Simulation summary

MgLi6Zn (P4/mmm) / LDA (remark: doubtful: it relaxed to a cell whose proportions differ from the given one's by over 8%) / mean atomic volume: 16 Å^3/atom
Pt3NiGe2Si2 (Pm), biaxially strained by -3% in the (001) plane / PBEsol / mean atomic volume: 14 Å^3/atom
L12 YAl3 / PET-OMat-S (machine-learned potential) / mean atomic volume: 19 Å^3/atom
BaCaHf2O6 (P4/mmm) / PET-OMat-S (machine-learned potential) / mean atomic volume: 14 Å^3/atom
SnSi7C8 (R3m) / PET-OMAD-S (machine-learned potential) / mean atomic volume: 11 Å^3/atom
wurtzite GaN (P63mc) / WC / mean atomic volume: 11 Å^3/atom [experiment: volume 11.52 Å³/atom (diffraction)]
Na4PbO3 (Cc) / LDA / mean atomic volume: 16 Å^3/atom
PtBi2 (P31m), biaxially strained by -1.5% in the (0001) plane / LDA / mean atomic volume: 25 Å^3/atom [experiment: unstrained PtBi2 (Pa-3): volume 25.09 Å³/atom (diffraction)]
ZrSi3O8 (Cmmm) / MACE-MPA-0 (machine-learned potential) / mean atomic volume: 9 Å^3/atom
HfTiSe4 (R-3m) / PBEsol / mean atomic volume: 20 Å^3/atom
NbTi3O8 (Pmm2), biaxially strained by -2.4% in the (010) plane / PBE / mean atomic volume: 17 Å^3/atom
Ta2O4S (C2/m), at 6 GPa / PBEsol / mean atomic volume: 20 Å^3/atom
TaCr5N6 (P-6m2), 6 GPa / PBE / mean atomic volume: 8 Å^3/atom
CuAl2-type FeSn2, spin-unpolarized / PBEsol / mean atomic volume: 18 Å^3/atom [experiment: FeSn2 (I4/mcm): volume 18.92 Å³/atom (295 K, diffraction)]
GdCuPb (P63/mmc) / PBE / mean atomic volume: 24 Å^3/atom
ScInBN3 (P-3m1) / r2SCAN / mean atomic volume: 13 Å^3/atom
Lu5Ni2Cd4 (Pbam) / PBE / mean atomic volume: 22 Å^3/atom
LaScTa2O8 (Cm), biaxially strained by -1.5% in the (001) plane / MACE-MPA-0+D3(BJ) (machine-learned potential) / mean atomic volume: 13 Å^3/atom
AlB5N6 (Amm2) / GFN1-xTB (tight binding) (remark: doubtful: it relaxed to a cell whose proportions differ from the given one's by over 8%) / mean atomic volume: 11 Å^3/atom
IrPt2PdSi4 (Pm), +1.5% uniaxial strain parallel to [001] / PBE / mean atomic volume: 15 Å^3/atom
Ba2LaCu3O7 (Pmmm), -1.5% biaxial strain in the (001) plane / PET-OMat-S (machine-learned potential) / mean atomic volume: 14 Å^3/atom
Tm2PtCrO6 (P21/c) / PBE+U / mean atomic volume: 12 Å^3/atom
Hg2SeTe (Pmc21) / SevenNet-0 (machine-learned potential) / mean atomic volume: 34 Å^3/atom
ZrN (P63/mmc), biaxially strained by +3% in the (0001) plane / PET-OMAD-S (machine-learned potential) / mean atomic volume: 12 Å^3/atom [experiment: unstrained ZrN (Fm-3m): volume 11.99 Å³/atom (diffraction)]
YScInN3 (P-3m1), P-3m1 configuration, 33% heteroatomic pairs / PBE / mean atomic volume: 13 Å^3/atom
Ru3IrO8 (Cmmm) / PBE / mean atomic volume: 11 Å^3/atom
AlHg (P-6m2) / PET-MAD-S 1.6 (machine-learned potential) (remark: doubtful: it relaxed to a cell whose proportions differ from the given one's by over 8%) / mean atomic volume: 20 Å^3/atom
NiAs-type MoN / PBE / mean atomic volume: 10 Å^3/atom [experiment: MoN (P63mc): volume 10.01 Å³/atom (diffraction)]
InF3 (R-3c) / r2SCAN / mean atomic volume: 15 Å^3/atom [experiment: volume 15.19 Å³/atom (diffraction)]
TaSTe (P-6m2) / r2SCAN+rVV10 / mean atomic volume: 23 Å^3/atom
NiCo3Si8 (Cmmm), biaxially strained by -1.6% in the (010) plane / CHGNet 0.3.0 (machine-learned potential) / mean atomic volume: 13 Å^3/atom
TiNb3Co4 (P4/mmm), biaxially strained by -2% in the (001) plane / PBE / mean atomic volume: 14 Å^3/atom